compound	symmetry	system	functional	remark	volume [Å³/atom]	measured
HfO6SrTi2	P4/mmm, No. 123	-	MACE-MPA-0 (machine-learned potential)	-	12	-
AlInSeTe	P3m1, No. 156	-	DFT-LDA	-	29	-
Co8Nb3Ta	P-4m2, No. 115	biaxially strained by -2% in the (001) plane	MACE-MPA-0 (machine-learned potential)	-	13	-
CdInO4Sc	R3m, No. 160	biaxially strained by +0.8% in the (0001) plane	DFT (PBEsol)	-	14	-
A15 V3Ge	Pm-3n	-	DFT (PBE)	-	13	volume 13.69 Å³/atom (diffraction)
Sr2ZrTiO6	I4/m	at 8 GPa	r²SCAN+rVV10	-	12	-
Ga3PrPt	I-4m2, No. 119	-	SevenNet-l3i5 (machine-learned potential)	-	20	-
Li2Pt	P6/mmm, No. 191	-	PET-MAD-S 1.6 (machine-learned potential)	-	13	volume 13.46 Å³/atom (diffraction)
NiCo2S4	Fd-3m	-	DFT (PBEsol)	-	14	-
SeSn2Te	R-3m, No. 166	pressurized to 3 GPa	DFT (PBE)	-	28	-
H2NbO6Ta	R3, No. 146	-	PBE+D3(BJ)	-	10	-
Mo3Pt	Pm-3m	-	MACE-MPA-0 (machine-learned potential)	-	16	Mo3Pt (Pm-3n): volume 15.50 Å³/atom (diffraction)
tetragonal rutile tin dioxide	-	-3% [001] uniaxial strain	MACE-MPA-0 (machine-learned potential)	-	12	unstrained SnO2 (P42/mnm): volume 11.92 Å³/atom (diffraction)
klockmannite CuSe	P63/mmc	-	PET-OMAD-S (machine-learned potential)	-	19	volume 19.31 Å³/atom (diffraction)
NSiWZr	R3m, No. 160	pressurized to 15 GPa	PET-MAD-S 1.6 (machine-learned potential)	doubtful: it relaxed to a cell whose proportions differ from the given one's by over 8%	13	-
BiO6Sc2Ti	R3, No. 146	-	DFT (PBEsol)	-	12	-
O13Zr8	R-3, No. 148	-	MACE-MPA-0 (machine-learned potential)	-	15	-
GaInN2	P63mc, No. 186	pressurized to 2 GPa	DFT (PBEsol)	-	12	-
AlAuSSe	Cc, No. 9	-	r2SCAN meta-GGA	-	23	-
C2TaV	P4/mmm, No. 123	-	PET-OMat-S (machine-learned potential)	-	10	-
NaCsGeF6	F-43m	-	PET-MAD-S 1.6 (machine-learned potential)	-	17	-
In2GaAlN4	I-42m	-	GFN1-xTB (tight binding)	-	15	-
MoNbW2	Pm, No. 6	+1.5% [100] uniaxial strain	DFT (PBE)	-	17	-
GeO4Sn	P21/c, No. 14	-	vdW-DF2	-	12	-